Computed values

HSE06 predicts that the monoclinic ordered In₀.₆Al₀.₄P(100) surface [C2] (4.5 Å thick film) has a calculated direct band gap of 1.788 eV. Experimentally, In0.6Al0.4P (alloy, P63mc) has a band gap of 2.23 eV (nanostructure, 300 K, photoluminescence).